Within DFT (r2SCAN), A7 elemental antimony ((11-20) plane strained biaxially by -0.5%) (remark: without LO-TO splitting) is found to have a highest optical phonon frequency at Γ of 157 cm^-1. In experiments on Sb (R-3m), the highest zone-centre phonon is 150 cm⁻¹ (at room temperature, by Raman spectroscopy, on crystalline antimony of 99.999% purity).
Within DFT (PBEsol), BeCd3S2Te2 [Cm] is found to have a G_Hill of 17.35 GPa, an isotropic Young's modulus in the Voigt–Reuss–Hill (VRH) scheme of 46.92 GPa, a Poisson's ratio from the Hill-averaged bulk and shear moduli of 0.352, a longitudinal sound velocity vl (polycrystalline) of 3.759 km s⁻¹ and a polycrystalline transverse sound velocity of 1.797 km s⁻¹.